DFT results

DFT-PBE predicts that the Ga2Al2Sb3As (11-20) surface (R3m, rhombohedral) (6.5 Å thick film) has an average nearest-neighbor distance ⟨d_NN⟩ of 2.606 Å, a vertical distance between the film's topmost and bottommost nuclei of 4.956 Å and a closest atom–atom distance of 2.448 Å.
DFT-PBE gives SnSi7C8 (Pm, monoclinic) a lattice parameter a of 5.472 Å, a unit-cell parameter b of 3.152 Å and a cell length c of 10.36 Å.
PET-OMAD-S (machine-learned potential) gives CdHgZn2S4 (P3m1, trigonal) a volume per atom of 22.0 Å³/atom.
DFT-PBEsol gives the rutile-type RuO2 (001) surface (20.1 Å thick film) an average nearest-neighbor distance ⟨d_NN⟩ of 1.912 Å, a vertical distance between the film's topmost and bottommost nuclei of 18.39 Å and a closest atom–atom distance of 1.822 Å.
DFT (r2SCAN) gives a substitutional lead impurity at the aluminum site (PbAl) in ScAlO3 (R3c, rhombohedral) (dopant: Pb, 12.5%) a total magnetization of the cell of 1 μ_B and a largest single-site spin moment (m_max) of 0.139 μ_B.
DFT (r2SCAN) predicts that the (110) surface of Ta2W2TiC5 (I4/mmm) (8.8 Å film) has a work function φ of 3.77 eV.
DFT-PBEsol gives the B19′ NiTi (010) surface (9.9 Å thick film) a surface energy σ of 2.39 J/m^2.
DFT-PBEsol gives a neutral magnesium-on-gold antisite (MgAu) in Mg4Ag3Au (Im-3m, cubic) (calculated in a cell of 64 atoms) a DOS near E_F (about ±0.4 eV) of 0.282 states/eV per atom.
DFT-PBEsol predicts that anti-rutile Ti2N has a lattice parameter a of 4.904 Å and a cell length c of 3.004 Å. As measured, it has a = 4.945, c = 3.034 Å (database).
DFT-PBE predicts that SiGe5N8 (R-3m) has a mean clamped-ion dielectric constant of 6.723.
r²SCAN+rVV10 predicts that a neutral Bi vacancy in rhombohedral BiFeO3 (R3c) (30-atom cell, from the pure elements) (remark: doubtful: it includes the strain energy of another functional's geometry) has a formation energy of 5.40 eV.
DFT (r2SCAN) predicts that MgZnO2 (P3m1, trigonal) (biaxially strained by -1.5% in the (0001) plane) has a calculated max. energy gap near E_F of 2.301 eV and a calculated energy gap between occupied and unoccupied states of 2.301 eV. Experimentally, Mg0.5Zn0.5O (alloy) has a band gap of 4.5 eV (film, metastable solid solution).
DFT (LDA) gives a free-standing 2D crystal of orthorhombic SnSe (Pnma, orthorhombic) (2-layer stack) an E_vac − E_CBM of 3.85 eV. In experiments on SnSe (orthorhombic (GeS-type, Pnma)), the electron affinity is 4.03 eV ((100) face, photoemission plus optical absorption).
DFT-PBEsol predicts that LiCu2VS4 (P-42m, tetragonal) has a bulk modulus B_0 of 28 GPa.
DFT (r2SCAN) predicts that Rb substituting for Cs in rock-salt CsH (Fm-3m) (1 in 27) has a calculated max. energy gap near E_F of 2.680 eV and a calculated energy gap between occupied and unoccupied states of 2.680 eV. When CsH (Fm-3m) is measured, the band gap is 4.4 eV (at zero pressure).
DFT (r2SCAN) predicts that the (11-20) surface of NiFe (P-6m2) (8.6 Å film) has a magnetic moment of 1.78 μB per atom.
DFT-PBEsol predicts that Na4Pd3AuPb4 (C222, orthorhombic) has a mean interatomic distance between palladium and its 10 nearest neighbouring atoms of 2.911 Å.
r²SCAN+rVV10 gives a substitutional chlorine impurity at the oxygen site (ClO) in anatase-type ZrO2 (1-in-20 replacement) a calculated max. energy gap near E_F of 4.327 eV and a calculated energy gap between occupied and unoccupied states of 0.000 eV. In the lab, ZrO2 (phase not stated) shows a band gap of 5.8 eV (gate oxide).
PBE+D3(BJ) gives a neutral missing nitrogen atom (VN) (site 2 of 3) in In2Ga3N5 (C2, monoclinic) (30-atom simulation cell, with respect to the elemental phases) (remark: doubtful: it includes the strain energy of another functional's geometry) a formation energy of 2.32 eV.
DFT-PBE predicts that K3AgH2N2 (R3m, rhombohedral) has a ρ_calc of 2.742 g/cm³, an average nearest-neighbor distance ⟨d_NN⟩ of 1.854 Å, a lattice parameter a of 4.588 Å, a cell length c of 25.43 Å, an average K nearest-neighbor distance of 2.664 Å and an average Ag nearest-neighbor distance of 2.661 Å.
DFT (r2SCAN) predicts that Sn3Ge5 (Pm) has a DOS near E_F (about ±0.4 eV) of 0.054 states/eV per atom.
DFT-PBEsol predicts that the (100) surface of GaAl2AsSb2 (Imm2) (4.2 Å film) has a surface energy σ of 0.53 J/m^2.
HSE06@PBE predicts that a sheet of BiSbTe3 (Cm) (2 layers) has a calculated band gap of 0.70 eV.
DFT-PBE gives HfWO5 (Pmma) a calculated band gap of 0.26 eV.
LDA (VWN) gives the α-MoSi2 (001) surface (I4/mmm, tetragonal) (7.9 Å thick film) (remark: doubtful: it includes the strain energy of another functional's geometry) a surface energy σ of 2.58 J/m^2.
DFT-PBEsol gives CoTaNbO6 (Cm, monoclinic) (remark: doubtful: the gap is so narrow that the bands may be crossed or inverted) a calculated band gap of 0.04 eV.
DFT-PBEsol predicts that Al4As3Sb (Cm, monoclinic) has a calculated direct band gap of 1.027 eV.
hybrid DFT (HSE06) predicts that a free-standing 2D crystal of InGaSe2 (P-3m1, trigonal) (2-layer stack) has a calculated direct band gap of 1.990 eV.
DFT (LDA) gives the (0001) surface of In2S3 (R-3c) (5.9 Å film) an E_vac − E_CBM of 4.92 eV.
PBE+D3(BJ) gives Al2TeSe (R3m, rhombohedral) a volume per atom of 27.3 Å³/atom.
DFT-PBEsol gives GaAlPSb (R3m, rhombohedral) a DOS near E_F (about ±0.4 eV) of 0.056 states/eV per atom.
DFT-PBE gives the Ti2CN (110) surface (P4/mmm, tetragonal) (10.6 Å thick film) a DOS near E_F (about ±0.2 eV) of 0.319 states/eV per atom.